First-principles data

MgK2Cl4 in I4/mmm, (100) surface plane, d_slab = 7.4 Å by PBE+D3(BJ) -> ionization potential 6.07 eV
Sn2SeS3, 2D slab by HSE -> ionization potential 7.09 eV
SnSeS in Imma, (110) surface plane, d_slab = 13.3 Å by GGA-PBE -> ionization potential 5.78 eV
baddeleyite (zirconium oxide), (010) surface plane, d_slab = 7.9 Å by LDA -> ionization potential 3.82 eV
2H-aluminum nitride, (10-10) surface plane, d_slab = 10.8 Å by PBEsol+D3(BJ) -> ionization potential 5.73 eV [experimental value: AlN (P63mc): ionisation energy = 9.5 eV (air-exposed epitaxial film, unchanged after sputter and anneal, synchrotron ARUPS)]
rutile (titania), (110) surface plane, d_slab = 13.0 Å by r2SCAN+rVV10 -> ionization potential 7.72 eV [experimental value: ionisation energy = 8.2 eV ((110) face)]
Ca2NF (calcium nitride fluoride) in R-3m, (11-20) surface plane, d_slab = 7.1 Å by PBE+D3 -> ionization potential 2.86 eV
AlCl3 (aluminum trichloride), neutral vacancy on the Al sublattice in a sheet, simulation box of 32 atoms by r²SCAN -> ionization potential 7.71 eV
Al2GaAs3 in I-4m2, (100) surface plane, d_slab = 4.0 Å by r²SCAN -> ionization potential 5.76 eV
Bi2Te3 (bismuth(III) telluride) in R-3m, 2D slab, 1-layer slab by PBE0@PBE -> ionization potential 6.02 eV [experimental value: Bi2Te3 (R-3m): ionisation energy = 5.3 eV (photoemission threshold)]
InSb (indium(III) antimonide), slab cut parallel to the (110) plane, thickness: approx. 9 Å by PBE+D2 -> ionization potential 4.56 eV
WMoSe4 in Cm, sheet, 2 layers by rev-vdW-DF2 (remark: doubtful) -> ionization potential 5.31 eV
Li4NCl in R-3m, (11-20) surface plane, d_slab = 3.6 Å by revPBE -> ionization potential 2.43 eV
InP, (110) film, about 8 Å thick, with As for the outermost P by PBE+D4 -> ionization potential 4.91 eV
AlScY2O6 in P-6m2, (11-20) surface plane, d_slab = 7.0 Å by LDA -> ionization potential 5.44 eV
brucite MgH2O2 in P-3m1, 2D slab, 3 layers thick by r2SCAN+D3(BJ) -> ionization potential 4.65 eV
rutile-type silicon dioxide, (001) surface plane, d_slab = 5.4 Å by PBE+D4 -> ionization potential 8.20 eV [experimental value: SiO2 (amorphous): ionisation energy = 9.4 eV]
thortveitite-type indium germanate in C2/m, (110) surface plane, d_slab = 10.5 Å by GGA-PBEsol -> ionization potential 7.43 eV
Ge (germanium) in Ia-3, (110) surface plane, H-terminated 4.9 Å slab by rSCAN -> ionization potential 5.06 eV
zinc-blende cuprous chloride, (110) surface plane, d_slab = 9.6 Å by GGA-PBE (remark: doubtful: the cells may differ in a second way, such as a distortion that only some of them made, so their differences needn't come from the stated change) -> ionization potential 5.22 eV
RbO3Br in R3m, (11-20) surface plane, d_slab = 9.2 Å by r2SCAN+D3(BJ)-ATM -> ionization potential 6.95 eV
ZnCdSeTe in P3m1, (11-20) surface plane, d_slab = 6.5 Å by GGA-PBE -> ionization potential 5.62 eV
diamond cubic Si in Fd-3m, (001) surface, 10.9 Å film, hydrogen-capped by vdW-DF-cx -> ionization potential 5.06 eV
CdCl2 (cadmium(II) chloride) in R-3m, 2D slab, 2 layers thick by HSE06@PBE -> ionization potential 8.91 eV
roquesite (copper indium sulfide), (110) surface plane, d_slab = 9.9 Å by PBE+D3 -> ionization potential 5.09 eV [experimental value: CuInS2 (I-42d): ionisation energy = 5.05 eV]
2H-tin(IV) sulfide in P-3m1, 2D slab, 1-layer slab by optB86b-vdW -> ionization potential 6.87 eV [experimental value: SnS2 (P-3m1): ionisation energy = 6.44 eV (single crystal, 300 K, slight surface contamination, possible band bending, XPS)]
Li2HCl in R-3m, (11-20) surface, 11.6 Å film by GGA-PBE -> ionization potential 5.58 eV
NaRbClI in P4mm, (110) surface plane, d_slab = 6.5 Å by SCAN -> ionization potential 6.19 eV
delta-gallium(II) selenide in P63mc, 2D slab, 3 layers thick by PBE0@PBE -> ionization potential 6.01 eV [experimental value: GaSe (P-6m2): ionisation energy = 5.4 eV (ultraviolet photoemission in ultrahigh vacuum)]
WSeTe in Imm2, sheet, 1 layer by optB86b-vdW -> ionization potential 4.99 eV
Ge2PBr, I on the Br site in a sheet, 1/8 substitution by GGA-PBEsol (remark: doubtful) -> ionization potential 5.29 eV
PbGeO2 in Pc, 2D slab, 2 layers thick by rev-vdW-DF2 -> ionization potential 4.73 eV